At the DFT-PBEsol level, HfN in Fm-3m (on the lattice of TiN) (remark: without LO-TO splitting) shows a highest zone-center phonon frequency of 715 cm-1. At the PET-OMAD-S (machine-learned potential) level, ordered InAs0.5P0.5 in P-4m2, #115 (+2.4% biaxial strain parallel to (001)) (remark: without LO-TO splitting) shows a highest zone-center phonon frequency of 290 cm-1. At the DFT-PBEsol level, vacancy-ordered double perovskite rubidium hexachloroplatinate(IV) in Fm-3m, #225 (remark: without LO-TO splitting) shows a highest zone-center phonon frequency of 339 cm-1. At the DFT-PBEsol level, zinc-blende gallium(III) nitride in F-43m, #216 (+2.4% biaxial strain parallel to (001)) (remark: without LO-TO splitting) shows a highest zone-center phonon frequency of 520 cm-1. In the lab, unstrained GaN (F-43m) shows a highest zone-centre phonon of 552 cm⁻¹. According to DFT (LDA), an isolated sheet of tin(IV) selenide (biaxial strain ε∥ = +2.4%) (remark: without LO-TO splitting) has a highest zone-center phonon frequency of 251 cm-1. At the rev-vdW-DF2 level, boron arsenide in P-6m2, #187 (remark: without LO-TO splitting) shows a highest zone-center phonon frequency of 823 cm-1. As measured, BAs (zinc blende, F-43m) has a highest zone-centre phonon of 698 cm⁻¹ (single crystal, 294 K, Raman spectroscopy). According to BLYP+D3, β-gallium(II) selenide in P63/mmc, #194 (remark: without LO-TO splitting) has a highest zone-center phonon frequency of 298 cm-1. In the lab, it shows a highest zone-centre phonon of 306.4 cm⁻¹ (hexagonal layered (beta), single crystal, Raman scattering). According to MACE-MPA-0 (machine-learned potential), Au4CuAl5 in P-6m2, #187 (remark: doubtful: it relaxed to a cell whose proportions differ from the given one's by over 8%; without LO-TO splitting) has a highest zone-center phonon frequency of 306 cm-1. At the DFT-PBEsol level, CaCl2-type calcium bromide (remark: without LO-TO splitting) shows a highest zone-center phonon frequency of 211 cm-1. At the DFT-PBE level, rutile ferrous fluoride (+1.12% shear deformation between [110] and [001]) (remark: without LO-TO splitting) shows a highest zone-center phonon frequency of 460 cm-1. When unstrained FeF2 (P42/mnm) is measured, the highest zone-centre phonon is 496 cm⁻¹ (polarized Raman scattering at room temperature). According to PET-OMat-S (machine-learned potential), ordered TiSi0.5Ge0.5 in P2/m, #10 (remark: without LO-TO splitting) has a highest zone-center phonon frequency of 354 cm-1. At the PET-OMat-S (machine-learned potential) level, ordered HgS0.5Se0.5 in P3m1, #156 (remark: without LO-TO splitting) shows a highest zone-center phonon frequency of 223 cm-1. According to MACE-MPA-0 (machine-learned potential), In2Al4Sb3As3 in Cm (remark: without LO-TO splitting) has a highest zone-center phonon frequency of 319 cm-1. At the MACE-MPA-0 (machine-learned potential) level, calcium fluoride in Fm-3m, #225 ([001] axis strained uniaxially by -0.5%) (remark: without LO-TO splitting) shows a highest zone-center phonon frequency of 293 cm-1. In experiments on unstrained CaF2 (fluorite, Fm-3m), the highest zone-centre phonon is 320 cm⁻¹ (Raman spectroscopy). At the PET-OMat-S (machine-learned potential) level, cubic niobium mononitride (remark: without LO-TO splitting) shows a highest zone-center phonon frequency of 329 cm-1. According to DFT-PBE, Sn3Se2Te in Immm (remark: without LO-TO splitting) has a highest zone-center phonon frequency of 120 cm-1. According to DFT-PBE, 4H-zinc sulphide in P63mc, #186 (remark: without LO-TO splitting) has a highest zone-center phonon frequency of 322 cm-1. As measured, ZnS (F-43m) has a highest zone-centre phonon of 276.9 cm⁻¹ (inelastic neutron scattering at room temperature). At the DFT-PBEsol level, BaPbZr2O6 in Fm-3m, #225 (remark: without LO-TO splitting) shows a highest zone-center phonon frequency of 816 cm-1. According to MACE-MPA-0 (machine-learned potential), FeB-type titanium monosilicide in Pnma, #62 ([010] axis strained uniaxially by +3%) (remark: without LO-TO splitting) has a highest zone-center phonon frequency of 384 cm-1. At the SevenNet-0 (machine-learned potential) level, LaNdCrO4 in I4mm, #107 (remark: without LO-TO splitting) shows a highest zone-center phonon frequency of 514 cm-1. According to PET-OMat-S (machine-learned potential), Ni2GeSi in P21/m (remark: without LO-TO splitting) has a highest zone-center phonon frequency of 374 cm-1. At the MACE-MPA-0 (machine-learned potential) level, YBiAl2O6 in R32 (remark: without LO-TO splitting) shows a highest zone-center phonon frequency of 721 cm-1. According to PET-OMat-S (machine-learned potential), Pd2Co2GeSi3 in Pm (remark: without LO-TO splitting) has a highest zone-center phonon frequency of 395 cm-1. At the SevenNet-0 (machine-learned potential) level, CdZnSSe in P3m1 (-1.2% biaxial strain in the (0001) plane) (remark: without LO-TO splitting) shows a highest zone-center phonon frequency of 266 cm-1.